- Cl5H2In in P1, on the lattice of H2GaCl5: RS-DDH calculated direct band gap 6.853 eV
- Cs2F6Ge in Fm-3m: WC calculated direct band gap 6.504 eV
- CdGeI4 in C2/m, at 4 GPa: r²SCANh calculated direct band gap 2.665 eV
- sodium chloride NaCl, +2.25% biaxial strain in the (110) plane: GW (G0W0 from PBE) calculated direct band gap 7.839 eV; vs measured: unstrained NaCl (NaCl structure, Fm-3m): band gap = 8.6 eV
- C3H7SbO2 in P-1: DD-PBE0 calculated direct band gap 6.454 eV
- tetragonal InTe in I4/mcm: hybrid DFT (HSE06) calculated direct band gap 0.378 eV, 50th-percentile optical transition energy 3.382 eV; vs measured: band gap = 0.22 eV (polycrystal, optical absorption)
- lead magnesium sulfide Pb3MgS4 in P4/mmm, +3% biaxial strain in the (001) plane: hybrid DFT (HSE06) calculated direct band gap 0.916 eV, directional harmonic mean hole mass ⟨1/mh*⟩⁻¹ 0.159 m0, elastic strain energy 17.69 meV atom⁻¹, half-trace of the in-plane stress tensor (compression negative) 3.563 GPa
- In3PAsSb in Pm, -3.6% uniaxial strain along [100]: DFT (r2SCAN) (remark: doubtful: the gap is so narrow that the bands may be crossed or inverted) calculated direct band gap 0.087 eV
- CH2ClI in Pna21, at 4 GPa: optB86b-vdW calculated direct band gap 2.850 eV
- barium cadmium titanium selenide BaCdTiSe4 in P21/m, +2% biaxial strain in the (100) plane: hybrid DFT (HSE06) calculated direct band gap 2.562 eV
- CGeSiSn in I212121, +2% uniaxial strain along [010]: evGW@r²SCAN calculated direct band gap 1.352 eV
- Y6MoO12 in R-3: mBJ calculated direct band gap 3.145 eV
- HgS in P3m1: hybrid DFT (HSE06) calculated direct band gap 0.411 eV, directional harmonic mean hole mass ⟨1/mh*⟩⁻¹ 0.119 m0; vs measured: HgS (α (cinnabar, hexagonal), P3121): band gap = 2.0 eV
- GeSe3Tl2 in P-1: hybrid DFT (HSE06) calculated direct band gap 2.000 eV, directional harmonic mean hole mass ⟨1/mh*⟩⁻¹ 0.592 m0; vs measured: band gap = 1.7 eV (triclinic)
- cesium palladium mercury chloride Cs2PdHg2Cl8 in C2/m: WC calculated direct band gap 1.896 eV
- WSTe in Cm: DFT (r2SCAN) calculated direct band gap 0.765 eV
- As2Mg2O7 in C2/m, on the lattice of Mg2Ta2O7: TPSS calculated direct band gap 2.680 eV
- WO3 in Pbcn: hybrid DFT (HSE06) calculated direct band gap 2.788 eV; vs measured: WO3 (P21/c): smallest direct gap = 3.5 eV (direct optical gap, photoelectrochemical)
- lithium niobite (LiNbO2), -3% uniaxial strain along [1-100]: hybrid DFT (HSE06) calculated direct band gap 2.245 eV, directional harmonic mean hole mass ⟨1/mh*⟩⁻¹ 0.662 m0, elastic strain energy 12.56 meV atom⁻¹, stress along the uniaxial loading direction (positive for tension) -14.09 GPa
- Be2F3I in Cm, +1.5% uniaxial strain along [010]: DD-RSH-CAM calculated direct band gap 8.481 eV
- gallium aluminum selenide GaAl2Se3 in C2/m: DFT (LDA) calculated direct band gap 1.707 eV
- sodium oxide Na2O in Fd-3m: r²SCAN0 calculated direct band gap 3.212 eV
- cesium scandium silver hydride Cs2ScAgH6 in Fm-3m: DFT-PBEsol calculated direct band gap 1.596 eV
- chromium tin sulfide Cr4SnS8 in F-43m, spins tetrahedral: DFT-PBEsol (remark: doubtful: the gap is so narrow that the bands may be crossed or inverted) calculated direct band gap 0.318 eV
- AgBaCoH6 in F-43m, on the lattice of NaBaCoH6: r²SCAN-L calculated direct band gap 2.278 eV
- Mg5TeSe4 in Immm, -1% biaxial strain in the (100) plane: GW (G0W0 from r²SCAN) calculated direct band gap 2.169 eV
- Al4InPSb4 in I-4, at 0.5 GPa: TASK calculated direct band gap 2.321 eV
- Cu2S4SiSr in I-42m: hybrid DFT (HSE06) calculated direct band gap 2.544 eV, 50th-percentile optical transition energy 7.209 eV; vs measured: Cu2S4SiSr (P31): smallest direct gap = 3.4 eV (powder, diffuse reflectance)
- KYbBr3 in Pm-3m: hybrid DFT (HSE06) (remark: 4f levels left out) calculated direct band gap 5.362 eV, directional harmonic mean hole mass ⟨1/mh*⟩⁻¹ 1.334 m0
- PbSrSn2O6 in P4/mmm, at 6 GPa: PBEsol0 calculated direct band gap 5.170 eV
- C4H6I2N2Zn in Cmcm, at 2 GPa: HSE06+D3 calculated direct band gap 4.907 eV
- Pd3ZnO6 in Cmmm: hybrid DFT (HSE06) calculated direct band gap 1.182 eV, 50th-percentile optical transition energy 4.689 eV